We ran r2SCAN on ThHoSbO₂ (space group No. 107) and found that its volume is 19.6 Å³ per atom.
Experimentally, ScNiSn (Pnma) has a volume of 18.03 Å³/atom (diffraction). When ScNiSn (space group Pnma) is calculated with r2SCAN, the volume is 18.0 Å³ per atom.
We ran r2SCAN+rVV10, averaged at 300 K on PtSe₂ (platinum selenide) (space group No. 186) and found that its mean hole mass is 0.76 mₑ.
When CrB-type PtTh is calculated with r2SCAN+rVV10, the net moment is 0.00 μB per atom.
We ran r2SCAN on Ba(OH)F (space group Pmn21) and found that its density is 4.12 g/cm³, its energy above competing phases is 60 meV/atom and its cohesive energy is 4.74 eV/atom.
We ran r2SCAN on La2O2(CN2) (space group P-3m1) and found that its density is 4.99 g/cm³, its energy above competing phases is -67 meV/atom and its cohesive energy is 6.72 eV/atom.
When MoTeSe (space group No. 186) is calculated with r2SCAN, the mean electron mass is 0.58 electron masses.
When CaNiZnSi2 (space group I4mm) is calculated with r2SCAN, the calculated band gap is 0.00 eV.
As measured, KIO3 (P1) has a density of 3.89 g/cm³ (298 K). When KIO₃ (space group No. 121) is calculated with r2SCAN, the density is 3.99 g/cm³, the energy above competing phases is 5 meV/atom and the cohesive energy is 3.12 eV/atom.
When AgScS₂ (silver scandium sulfide) (space group No. 109) is calculated with r2SCAN, the volume is 19.6 Å³ per atom.
We ran evGW0 from r2SCAN on BaPbTi₂O₆ (barium lead titanium oxide) (space group No. 160) and found that its least direct gap by evGW0 is 4.62 eV.
When Li₃BN₂ (space group No. 136) is calculated with r2SCAN+rVV10, the calculated Kane energy of the transition across the least direct gap is 1.51 eV.
When CrB-type NbB is calculated with PBEsol, the logarithmic mean energy of the phonons that couple is 35.4 meV and the product of λ and the phonons' mean square energy is 446 meV².
When Zr3O (space group R-3c) is calculated with r2SCAN, the density is 6.69 g/cm³, the energy above competing phases is -13 meV/atom, the cohesive energy is 6.50 eV/atom and the states at Fermi level is 0.34 per eV per atom.
When SrPb₃ intermetallic (space group No. 221) is calculated with r2SCAN, the net moment is 0.00 μB per atom.
When NaPF₆ (space group No. 148) is calculated with r2SCAN, of the electrons alone, at long wavelengths, the refractive index is 1.364 and the birefringence is 0.007.
When Lu3In3SiF22 (space group R-3) is calculated with r2SCAN, the energy of formation is -3.54 eV per atom.
When CsCl-type KH is calculated with the Bethe-Salpeter equation (on r2SCAN's bands), the binding energy of the lowest singlet exciton by the Bethe-Salpeter equation is 0.661 eV, the height of the first bright exciton above the lowest singlet is 0.000 meV, the total oscillator strength of the first bright exciton is 16.95 per nm³, the best-polarised oscillator strength of the first bright exciton is 16.9 per nm³ and the height of the lowest singlet exciton above the lowest triplet is 474.4 meV.
When SrMgBiH (strontium magnesium bismuth hydride) (space group No. 164) (element: Sr) is calculated with PBEsol, harmonic, the root-mean-square displacement of Sr along one axis at 298 K by PBEsol is 0.164 Å.
We ran r2SCAN+rVV10 on AlSnF5 (space group Imma) and found that its calculated least direct gap is 2.86 eV.
We ran r2SCAN+rVV10 on LiInI (space group C2/m) and found that its calculated band gap is 0.00 eV.
We ran r2SCAN+rVV10 on Cs2PbGeBr6 (space group Fm-3m) and found that its volume is 36.7 Å³ per atom.
When Na₄Ag₂Se₃ (sodium silver selenide) (space group No. 71) is calculated with HSE06, the calculated band gap is 2.36 eV.
We ran r2SCAN, for the best-conducting or the mean polarisation on Ca₃Hg₂ intermetallic (space group No. 127) and found that its energy of the lowest plasmon for the best-conducting or the mean polarisation is 4.03 eV.